Simulation summary

Crystal	Symmetry	Case	Functional	Remark	Result	experimental value
orthorhombic Y₃TaO₇	Cmcm	-	PBEsol	-	mean atomic volume 13.0 A^3/atom	Y3TaO7 (C2221): volume = 13.17 Å³/atom (diffraction)
triclinic C₃₀H₁₅IN₉	P1	at p = 1 GPa	r2SCAN+D3(BJ)	doubtful: the cell isn't fully relaxed	magnetic moment 0.02 Bohr magnetons per atom	-